- monoclinic ordered Ge0.5Sn0.5SiHfN4 in Pm, no. 6: PBEsol calculated E_gap 1.93 eV
- SiO2 in P21, (100) surface, 13.1 Å film: PBE calculated E_gap 1.59 eV; vs lab value: bulk SiO2 (amorphous, fused silica): band gap = 9.0 eV (298 K)
- AlBNP in P3m1, (11-20) surface, 6.3 Å film: HSE06@PBE calculated E_gap 2.77 eV
- monoclinic ordered W0.5Mo0.5S1.5Te0.5 in Pm, no. 6: PBE0@PBE calculated E_gap 2.01 eV
- rhombohedral InKS2(11-20) slab in R-3m, no. 166, thickness t = 7.9 Å: PBE+D3(BJ) calculated E_gap 2.45 eV
- rhombohedral ordered Mg0.8Cd0.2S(11-20) slab in R3m, no. 160, thickness t = 4.1 Å: revTPSS calculated E_gap 3.39 eV
- hexagonal ordered InSe0.5S0.5 in P63mc, no. 186: HSE06@PBE calculated E_gap 1.22 eV
- 2H-NbS2 in P63/mmc, sheet, 2 layers: rev-vdW-DF2 calculated E_gap 0.00 eV; vs lab value: bulk NbS2 (2H, P63/mmc): band gap = 0 eV (a metal, no gap)
- rhombohedral Sn3S5Se in R3, no. 146: rSCAN calculated E_gap 1.33 eV
- cassiterite (SnO2), (001) facet, thickness t = 8.0 Å: HSE06@PBE calculated E_gap 2.17 eV; vs lab value: bulk SnO2 (rutile, P42/mnm): band gap = 3.5 eV
- GeTe, (10-10)-cut slab, thickness ≈ 7 Å: WC (remark: doubtful: the gap is so narrow that the bands may be crossed or inverted) calculated E_gap 0.13 eV
- BiPO4 in Cmcm: r2SCAN calculated E_gap 4.34 eV; vs lab value: BiPO4 (P21/c): band gap = 3.87 eV (powder, diffuse reflectance)